scandium(III) selenide in Immm, #71; GGA-PBEsol (remark: without LO-TO splitting); ω_max(Γ): 277 1/cm
MgZn₃S₂Te₂ in R3m, #160; r²SCAN (remark: without LO-TO splitting); ω_max(Γ): 331 1/cm
SrMgNI in P6₃mc, #186; PET-OMAD-S (machine-learned potential) (remark: without LO-TO splitting); ω_max(Γ): 464 1/cm
Sc₄HfTiIn₆ in I4/mmm, #139; GGA-PBEsol (remark: without LO-TO splitting); ω_max(Γ): 250 1/cm
Al₆BSb₇ in R3m, #160; GGA-PBEsol (remark: without LO-TO splitting); ω_max(Γ): 542 1/cm
h-boron nitride in P6₃/mmc, #194, -2.4% biaxial strain parallel to (0001); rev-vdW-DF2 (remark: without LO-TO splitting); ω_max(Γ): 1483 1/cm; vs measured: unstrained BN (hexagonal, AA' stacking, P63/mmc): highest zone-centre phonon 1367 cm⁻¹ (infrared spectroscopy)
La₃FeBi in R3m, #160, +1% biaxial strain parallel to (0001); GGA-PBEsol (remark: without LO-TO splitting); ω_max(Γ): 123 1/cm
Sc₂Zr₂FeRuCo₂ in I4mm, #107, -1.2% biaxial strain parallel to (001); r²SCAN (remark: without LO-TO splitting); ω_max(Γ): 307 1/cm
CrFe₄Cu in F4̄3m, #216; PET-OMat-S (machine-learned potential) (remark: without LO-TO splitting); ω_max(Γ): 403 1/cm
WMo₃S₈ in P6̄m2, #187; PET-OMAD-S+D3(BJ) (machine-learned potential) (remark: without LO-TO splitting); ω_max(Γ): 470 1/cm
beta-hafnium molybdate; r²SCAN (remark: without LO-TO splitting); ω_max(Γ): 1025 1/cm
Cu₂CaSnSe₃S in Cm, #8; r²SCAN (remark: without LO-TO splitting); ω_max(Γ): 329 1/cm
Fr₂CuAgO₄ in Amm2, #38, uniaxially strained by +1% along [100]; GGA-PBEsol (remark: without LO-TO splitting); ω_max(Γ): 616 1/cm
Zn4Si in Cmmm; GGA-PBEsol (remark: without LO-TO splitting); ω_max(Γ): 292 1/cm
Cd₂Zn₄S₃Se₃ in P3m1, #156, (101̄0) in-plane biaxial strain of +1%, no out-of-plane cell relaxation; Stillinger-Weber (force field) (remark: without LO-TO splitting); ω_max(Γ): 425 1/cm
AlB2-type zirconium diboride, uniaxially strained by -0.8% along [11̄00]; r²SCAN (remark: without LO-TO splitting); ω_max(Γ): 797 1/cm
YCd₂NbO₆ in R3, #146; GGA-PBEsol (remark: without LO-TO splitting); ω_max(Γ): 739 1/cm
YIrP₂ in I4̄m2, #119; r²SCAN (remark: without LO-TO splitting); ω_max(Γ): 373 1/cm
titanium orthosilicate in I4₁/a, #88; GGA-PBEsol (remark: without LO-TO splitting); ω_max(Γ): 890 1/cm
BaSbSi in P6̄m2, #187; PET-OMat-S (machine-learned potential) (remark: without LO-TO splitting); ω_max(Γ): 157 1/cm
BaMgSbF in P4/nmm, #129; PET-OMAD-S (machine-learned potential) (remark: without LO-TO splitting); ω_max(Γ): 272 1/cm
Ca₂La₄Mn₂ON in I4/mmm, #139; PET-OMat-S (machine-learned potential) (remark: without LO-TO splitting); ω_max(Γ): 330 1/cm
Rh₂ZnIn in P4/mmm, #123; PET-MAD-S 1.6 (machine-learned potential) (remark: without LO-TO splitting); ω_max(Γ): 204 1/cm
Pt₂NiGa in P4/mmm, #123; HSE12s (remark: doubtful: the run may have ended in a false, metastable or unconverged electronic or spin state; without LO-TO splitting); ω_max(Γ): 218 1/cm